Task: estimate the HSE06 result for Li₂Hg₂Te₃ [Imm2].
Answer: calculated direct band gap 1.22 eV

Q: What does HSE06 give for SnI2 [P42/mmc]?
A: The calculated direct band gap is 1.87 eV.
As measured, SnI2 (layered 2H-PbI2 type (1T) monolayer, P-3m1) has a band gap of 2.9 eV (monolayer, film, scanning tunnelling spectroscopy).

Task: estimate the HSE06 result for FeZrSe [F-43m].
Answer: calculated direct band gap 1.85 eV

Task: estimate the r2SCAN result for CdAlCl₄ [P3̄].
Answer: calculated direct band gap 3.57 eV